When the (101) surface of TiFe4ZnSi2 [P4/mmm] is calculated with r2SCAN meta-GGA, the specific surface energy is 2.17 J m-2.

When Ga2GeTe4 [P21/m, no. 11] is calculated with r2SCAN+rVV10, the E_f is -0.27 eV per atom.

We ran r2SCAN+rVV10 on Rh(CO2)(CO3) [R32] and found that its V/N is 13.7 Å3/atom.

We ran r2SCAN+rVV10 on Hf3Te5 [P-1, no. 2] and found that its theoretical Eg is 0.00 eV.

We ran r2SCAN meta-GGA on Sr4Ca2PbSnO2 [P4/mmm, no. 123] and found that its E_f is -1.69 eV per atom.

When SnS3 [P-1, no. 2] is calculated with r2SCAN+rVV10, the E_f is -0.38 eV per atom.

We ran r2SCAN meta-GGA on Ba3B17O4 [Pmn21, no. 31] and found that its ρ_calc is 4.32 g/cm^3, its formation energy ΔEcp relative to the most competing phases is 14 meV per atom and its atomisation energy per atom is 6.26 eV per atom.

When CuWNO6 [P1, no. 1] is calculated with r2SCAN+rVV10, the total magnetic moment per atom is 0.00 Bohr magnetons per atom.

We ran r2SCAN meta-GGA on VWN3 [Pmc21] and found that its V/N is 9.7 Å3/atom.

We ran r2SCAN meta-GGA on Co2GaB [Amm2] and found that its total magnetic moment per atom is 0.00 Bohr magnetons per atom.

We ran r2SCAN+U on Cr2GeO5 [P-3m1] and found that its E_f is -1.97 eV per atom.

We ran r2SCAN meta-GGA on Cs5GeO3(NH)(NH2) [C2/m, no. 12] and found that its E_f is -1.04 eV per atom.

When (N3S4)(NO3) [P21/c, no. 14] is calculated with HSE06+D3, the theoretical direct band gap is 2.90 eV, the ρ_calc is 2.18 g/cm^3 and the formation energy ΔEcp relative to the most competing phases is 645 meV per atom.

We ran DFT-LDA on Fe2TaSi [Fm-3m] (compare: mixture) and found that its DFT-LDA atomic volume is 11.78 Å3/atom, its energy of formation ΔEf (DFT-LDA) is -0.472 eV per atom and its maximum local magnetic moment (LDA) is 0.69 μ_B.

When MgFeAlTe4 [P3m1, no. 156] is calculated with r2SCAN meta-GGA, the E_f is -0.46 eV per atom.

Experimentally, NbNiAs2 (Pnma) has a volume of 15.42 Å³/atom (diffraction). When NbNiAs2 [Pnma, no. 62] (non-spin-polarized) is calculated with r2SCAN+rVV10, the V/N is 15.3 Å3/atom.

We ran r2SCAN+rVV10 on Cs2PbSn [Ibca, no. 73] and found that its E_f is -0.42 eV per atom.

We ran r2SCAN meta-GGA on the (11-20) surface plane of TiCr3Al2 [P-3m1, no. 164] and found that its work function is 4.71 eV.

We ran r2SCAN meta-GGA on Fe2Co3 [R-3m, no. 166] and found that its E_f is -0.15 eV per atom.

We ran the RPA on the bulk modulus (on r2SCAN's orbitals) on Nb4BeSi [P4/mcc, no. 124] and found that its random phase approximation (RPA) bulk modulus B is 187 GPa.

We ran a test of r2SCAN+U's magnetic order (no splitting calculated) on Cr2SbO6 [P42/mnm] (remark: not an altermagnet) and found that its average altermagnetic spin splitting (HSE06) is 0.000 eV.

When Sr5PtC2S2 [Cm, no. 8] is calculated with r2SCAN meta-GGA, the ρ_calc is 4.24 g/cm^3, the atomisation energy per atom is 4.79 eV per atom and the electronic density of states at the Fermi level N(EF) is 0.128 per eV per atom.

When PrCuO3 [Pnma, no. 62] (non-spin-polarized) is calculated with r2SCAN+U, the E_f is -2.18 eV per atom.

Experimentally, K2O (anti-fluorite, Fm-3m) has a formation enthalpy of -86.4 kcal/mol, or -1.25 eV/atom (298 K). We ran r2SCAN meta-GGA on K2O [Pnma] and found that its E_f is -1.14 eV per atom.

We ran r2SCAN+U on Cu2NiF8 [P2/c] and found that its largest atomic magnetic moment is 1.64 μ_B, its magnetization is 0.00 T and its energy advantage of parallel spin alignment over the best alternative arrangement is -134 meV per magnetic atom.

We ran r2SCAN meta-GGA on Sc3MoN5 [R-3m, no. 166] and found that its theoretical Eg is 1.02 eV.

When Cu3Ni2Al3S8 [P1, no. 1] is calculated with r2SCAN meta-GGA (remark: the magnetic order is undecided), the largest atomic magnetic moment is 1.28 μ_B and the magnetization is 0.00 T.

We ran DFT (PBEsol) on HoIr3 [Pm-3m, no. 221] and found that its modulus of rigidity is 111.7 GPa and its Young's modulus is 291 GPa.

We ran r2SCAN meta-GGA on ordered Sc0.75Ga0.25N [P-43m, no. 215] and found that its total magnetic moment per atom is 0.00 Bohr magnetons per atom.

We ran r2SCAN meta-GGA on Co4Pt3Sb [R-3m] and found that its total magnetic moment per atom is 0.00 Bohr magnetons per atom.

When MgGeBi2 [P4/nmm, no. 129] is calculated with r2SCAN+rVV10, the E_f is 0.03 eV per atom.

We ran PBEsol+DMFT at 600 K with a fixed double counting on Y2CdTi2S7 [C2/m, no. 12] (double counting: fixed, bands: pbesol, kelvin: 600) and found that its magnetic-ion contribution to the states at the poorer edge of the DMFT gap (0 if there is no gap or a wide band sets it) is 0.00 %.